First-principles data

Q: What does DFT (r2SCAN) give for SrHgF4 (Cmcm)?
A: The unit cell dimension a is 4.159 Å, the lattice parameter b is 17.53 Å, the c is 6.017 Å, the calculated density is 5.513 g/cm³ and the nearest-neighbor distance averaged over all atoms is 2.334 Å.

Q: What does AM05 give for Li3N (P6/mmm) (remark: doubtful)?
A: The static ε<sub>r</sub> is 11.1.
In experiments on Li3N (P6/mmm), the static permittivity is 6 (along c, infrared reflectivity).

Task: estimate the hybrid DFT (HSE06) result for AlFe<sub>14</sub>Sn (Cmmm) (+2% biaxial strain in the (010) plane, other dimensions held).
Answer: DOS near E<sub>F</sub> (about ±0.4 eV) 0.361 states/eV per atom, spin polarisation in the vicinity of the Fermi level -48.72 % and maximum local spin moment 3.014 μB

Q: What does rev-vdW-DF2 give for Ba<sub>2</sub>Br<sub>2</sub>S (R-3m)?
A: The lowest zone-center optical phonon frequency (negative if imaginary) is 47.03 cm-1.